Calculated properties

DFT-r2SCAN predicts that monoclinic Al2 C3 Zr2 (space group C2/m, monoclinic) has a formation energy from the elements of -0.51 eV atom⁻¹.
PET-MAD-S 1.6+D3(BJ) (machine-learned potential) gives rhombohedral Se1 Zn1 (space group R3m, rhombohedral) a c44 of 24.51 GPa, a Poisson's ratio from the Hill-averaged bulk and shear moduli of 0.300, an isotropic aggregate V_P of 4.366 km/s, a polycrystalline shear wave velocity of 2.334 km/s and a θ_D^el of 275.5 K. Measurements on Se1 Zn1 (F-43m) find a longitudinal speed of sound of 4.27 km/s (298 K) and a transverse speed of sound of 2.46 km/s. Measurements on Se1 Zn1 (cubic, F-43m) find a Debye temperature of 270 K (single crystal). Measurements on Se1 Zn1 (zinc blende, F-43m) find a Poisson's ratio of 0.28.
optPBE-vdW predicts that cubic Cu7 O12 Sc1 (space group Im3̄, cubic) (biaxially strained by +3% in the (110) plane) has a N(E) within ~0.4 eV of E_F of 0.450 states/eV per atom.
DFT-HSE06 predicts that orthorhombic Ge1 Li8 O8 Sn1 (space group Amm2, orthorhombic) (sheared by +3% between the [010] and [001] axes) has a calculated bandgap energy of 5.05 eV.
PET-MAD-S 1.6 (machine-learned potential) gives rhombohedral Ca1 Sn2 (space group R3̄m, rhombohedral) a formation energy from the elements of -0.56 eV atom⁻¹.
PET-MAD-S 1.6 (machine-learned potential) gives orthorhombic Na3 P1 Se4 (space group Pmn2₁, orthorhombic) (in the Ag₃PSe₄ lattice) a compression modulus of 25 GPa.
DFT-PBEsol predicts that monoclinic Hg1 Pb1 S3 Se1 Sn2 (space group Cm, monoclinic) has a cell volume per atom of 24.3 A^3/atom.
PBEsol+DMFT gives trigonal S2 Se2 Sn1 V1 (space group P3̄m1, trigonal) (in the NbSnS₂Se₂ lattice) a largest local d moment surviving at long times in the paramagnet of 0.896 μB, an instantaneous d-shell moment (maximum over sites) of 1.970 μB and a quasiparticle mass enhancement factor m*/m_b of 1.866.
LAK predicts that tetragonal B1 Ni4 Si1 (space group P4/mmm, tetragonal) (remark: doubtful: it includes the strain energy of another functional's geometry) has a formation energy from the elements of -0.18 eV atom⁻¹.
HSE06+D3 predicts that C32H22O2 (space group P21/c) has a cell volume per atom of 9.6 A^3/atom. Experiment gives C32H22O2 (P21/c) a volume of 9.72 Å³/atom (93 K, diffraction).
DFT-HSE06 predicts that orthorhombic Pd1 Rb2 S2 (space group Cmc2₁, orthorhombic) has a calculated bandgap energy of 2.29 eV.
DFT-PBEsol gives NiRhAl4 (space group Cmmm) a formation energy from the elements of -0.60 eV atom⁻¹.
DFT (LDA) gives tetragonal Cl4 Li2 Mn1 (space group I4̄2m, tetragonal) a calculated bandgap energy of 2.33 eV.
r2SCAN+D3(BJ) predicts that monoclinic Nb2 Pd1 S6 (space group C2/m, monoclinic) (under an applied pressure of 1.5 GPa) has a N(E) within ~0.2 eV of E_F of 0.143 states/eV per atom.
MACE-MPA-0 (machine-learned potential) gives monoclinic La1 O6 Sr2 Ta1 (space group C2/m, monoclinic) (biaxially strained by -3% in the (001) plane) an elastic strain energy of 14.75 meV/atom and an average in-plane normal stress (+ tensile, − compressive) of -5.126 GPa.
DFT-HSE06 predicts that tetragonal Cd3 Ir4 Si1 (space group I4/mmm, tetragonal) has a compression modulus of 201 GPa.
DFT-r2SCAN gives orthorhombic Ag2 Ge1 Hg1 S4 (space group Pmn2₁, orthorhombic) (in the Ag₂HgGeSe₄ lattice) a calculated minimum direct band gap of 0.441 eV.
DFT-PBEsol gives tetragonal Nb9 Ti1 (space group P4/mmm, tetragonal) a cell volume per atom of 17.4 A^3/atom.
HSE06+D3(BJ) gives triclinic C₁₂H₁₀Cl₂CdN₂O₄ (space group P1̄, triclinic) a cell volume per atom of 11.0 A^3/atom.
HSEsol predicts that La2NiZrO6 (space group R-3) (on the lattice of La2NiTiO6) has a calculated bandgap energy of 4.66 eV.
OFR2 gives rhombohedral As1 Hg1 P1 (space group R3m, rhombohedral) a calculated minimum direct band gap of 1.393 eV.
DFT-PBEsol predicts that cubic B1 Rh3 Ta1 (space group Pm3̄m, cubic) (in the HfRh₃B lattice) has a Poisson's ratio from the Hill-averaged bulk and shear moduli of 0.422.
DFT-PBEsol gives BaCaMnCoO5 (space group I4/mmm) (+2% uniaxial strain along [001], other dimensions held) a net spin moment of 0.53 Bohr magnetons per atom.
PET-OMat-S (machine-learned potential) predicts that orthorhombic Bi1 Ti1 Zr2 (space group Cmcm, orthorhombic) (uniaxial strain ∥ [001]: -2.25%) (remark: doubtful: it relaxed to a cell whose proportions differ from the given one's by over 8%) has a cell volume per atom of 23.0 A^3/atom.
r2SCAN-L gives orthorhombic Ru1 Sc1 Ta1 (space group Pmmm, orthorhombic) a formation energy from the elements of -0.33 eV atom⁻¹.
SOGGA predicts that rhombohedral C7 Si4 Zr3 (space group R3m, rhombohedral) (remark: doubtful) has an electron effective mass of 0.51 m0.
vdW-DF-cx predicts that C4H12I4N2 (space group P-1) has a cell volume per atom of 14.2 A^3/atom. In the lab, it shows a volume of 14.31 Å³/atom (85 K, diffraction).
HSE06+D3(BJ) predicts that trigonal Al4 As1 B3 N8 (space group P3m1, trigonal) has a calculated bandgap energy of 1.58 eV.
DFT-HSE06 predicts that triclinic Cd1 Cu2 Ga2 S6 Zn1 (space group P1, triclinic) (biaxially strained by -1.2% in the (001) plane) has a lattice parameter a of 6.584 Å, a b-axis lattice constant of 6.584 Å, a c of 6.724 Å, a mass per unit volume of 4.445 g/cm3, an average distance from each atom to its closest neighbor of 2.294 Å and a shortest center-to-vertex distance in the Cd coordination polyhedron of 2.469 Å.
SCAN+rVV10 predicts that tetragonal Te3 Ti1 (space group P4/mmm, tetragonal) (biaxially strained by -1% in the (110) plane) has a cell volume per atom of 27.6 A^3/atom.
DFT-HSE06 predicts that orthorhombic Mo1 Sn2 (space group Fddd, orthorhombic) has a formation energy from the elements of 0.01 eV atom⁻¹.
DFT-PBEsol gives monoclinic Cu2 Se3 Si1 (space group Cm, monoclinic) (Cm chemical order, 50% hetero-pairs) (remark: doubtful: it relaxed to a cell whose proportions differ from the given one's by over 8%) a cell volume per atom of 20.7 A^3/atom.